Simulation summary

Task: estimate the r2SCAN+D4 result for ordered AlTe₀.₃₇₅Se₀.₃₇₅S₀.₂₅ (P3m1, No. 156).
Answer: reciprocal of the direction-averaged inverse hole effective mass 0.334 m_e

Task: estimate the GGA-PBEsol result for an ultrathin sheet of ZrSnSe₂Te₂ (+4.8% uniaxial strain along a shortest lattice vector, other dimensions held) (remark: doubtful).
Answer: N(E) within ~0.2 eV of E_F 0.349 states/eV per atom and strain energy per atom 16.33 meV per atom

Task: estimate the GGA-PBE result for Sn2CdIn (Fm-3m).
Answer: volume 26.9 Å³ per atom

Q: What does GGA-PBE give for rhombohedral Sb (R3̄m, No. 166) (+0.75% biaxial strain in the (11-20) plane)?
A: The ⟨σ_∥⟩ (tension positive) is 0.460 GPa.

Task: estimate the GGA-PBE result for ordered Cd₀.₅Zn₀.₅S₀.₅Se₀.₅ (P3m1, No. 156).
Answer: elastic stiffness coefficient c33 104.3 GPa, elastic stiffness coefficient c44 17.68 GPa, Poisson's ratio ν_H in the Hill approximation 0.330, longitudinal wave velocity of the polycrystalline aggregate 4.044 km/s, shear sound speed (polycrystalline) 2.036 km/s and Debye temperature from elastic constants 233.1 K

Task: estimate the PET-OMat-S (machine-learned potential) result for WHfO4 (Cmmm) (remark: doubtful: it relaxed to a cell whose proportions differ from the given one's by over 8%; without LO-TO splitting).
Answer: maximum zone-center phonon frequency (no LO-TO splitting) 737 1/cm

Q: What does GGA-PBE give for HfW2TiO8 (Pmmm) (-0.8% biaxial strain in the (010) plane)?
A: The volume is 11.5 Å³ per atom.

Task: estimate the DFT-LDA result for BaZrIn6 (P4/mmm).
Answer: computed band gap E_g 0.00 eV

Task: estimate the GGA-PBEsol result for Ba₄HfSnPb₂O₁₂ (P4/mmm, No. 123).
Answer: computed smallest direct gap 0.511 eV

Q: What does GGA-PBE give for ScPb2SbO6 (Imm2) (-2.4% biaxial strain in the (100) plane)?
A: The length of lattice vector a is 5.868 Å, the b is 7.990 Å, the c-axis lattice parameter is 5.748 Å, the crystallographic density D_x is 8.344 g/cc, the mean NN distance is 2.092 Å and the smallest first-neighbour distance of antimony is 1.967 Å.

Task: estimate the GGA-PBE result for LaPb₂TaO₆ (C2/m, No. 12) (+3% biaxial strain in the (001) plane, other dimensions held).
Answer: reciprocal of the direction-averaged inverse hole effective mass 0.890 m_e

Q: What does GGA-PBEsol give for GaAlNP (P3m1) (-3% uniaxial strain along [11-20])?
A: The volume is 15.2 Å³ per atom.

Task: estimate the CHGNet 0.3.0 (machine-learned potential) result for CaTaNb₂O₆ (Amm2, No. 38).
Answer: volume 12.1 Å³ per atom

Task: estimate the PET-OMat-S (machine-learned potential) result for Hg6SeTe5 (P3m1) (+3.6% shear strain between [1-100] and [0001]).
Answer: strain energy per atom 1.824 meV per atom and shear stress 0.455 GPa

Task: estimate the MACE-MPA-0 (machine-learned potential) result for Ga-I (+2.4% uniaxial strain along [010]).
Answer: strain energy per atom 1.740 meV per atom and axial stress under uniaxial loading (tensile positive) 1.193 GPa

Q: What does GGA-PBEsol give for Cd₂MnZnTe₄ (Cm, No. 8)?
A: The frequency of the lowest Γ-point optical mode (negative values denote imaginary frequencies) is 28.41 1/cm.

Task: estimate the MACE-MPA-0 (machine-learned potential) result for Fe₃C (Pnma, No. 62) (-1.5% biaxial strain in the (100) plane).
Answer: strain energy per atom 4.550 meV per atom and ⟨σ_∥⟩ (tension positive) -4.996 GPa

Task: estimate the B3LYP result for rocksalt CaS (+1% uniaxial strain along [001]) (remark: doubtful: it includes the strain energy of another functional's geometry).
Answer: strain energy per atom -0.233 meV per atom

Q: What does GGA-PBEsol give for CoNiSi₄ (R3̄m, No. 166) (+1% uniaxial strain along [1-100])?
A: The N(E) within ~0.4 eV of E_F is 0.205 states/eV per atom, the strain energy per atom is 0.832 meV per atom and the axial stress under uniaxial loading (tensile positive) is 2.179 GPa.

Q: What does AM05 give for WMo5 (P2/m)?
A: The computed band gap E_g is 0.00 eV.

Task: estimate the r²SCAN result for NaCuCl₂ (R3̄m, No. 166) (on the lattice of NaCuBr2).
Answer: electron effective mass m* 0.37 m_e

As measured, SrSnO3 (Pnma) has an optical gap of 4.06 eV (perovskite).
Q: What does revPBE+D3(BJ) give for orthorhombic SrSnO₃ (Pnma, No. 62)?
A: The computed band gap E_g is 1.73 eV.

Q: What does HSE give for Ti3VO8 (Cm)?
A: The total magnetic moment per atom is 0.08 Bohr magnetons per atom.

Experimentally, CsCu2I3 (Cmcm) has a density of 5.01 g/cm³ (single crystal) and a = 10.505, b = 13.147, c = 6.072 Å (diffraction, on the paper's own axes).
Task: estimate the GGA-PBE result for CsCu₂I₃ (Cmcm, No. 63).
Answer: crystallographic density D_x 4.579 g/cc, mean NN distance 2.856 Å, length of lattice vector a 11.58 Å, b 14.66 Å, c-axis lattice parameter 5.472 Å and average first-shell bond length around the I site 2.679 Å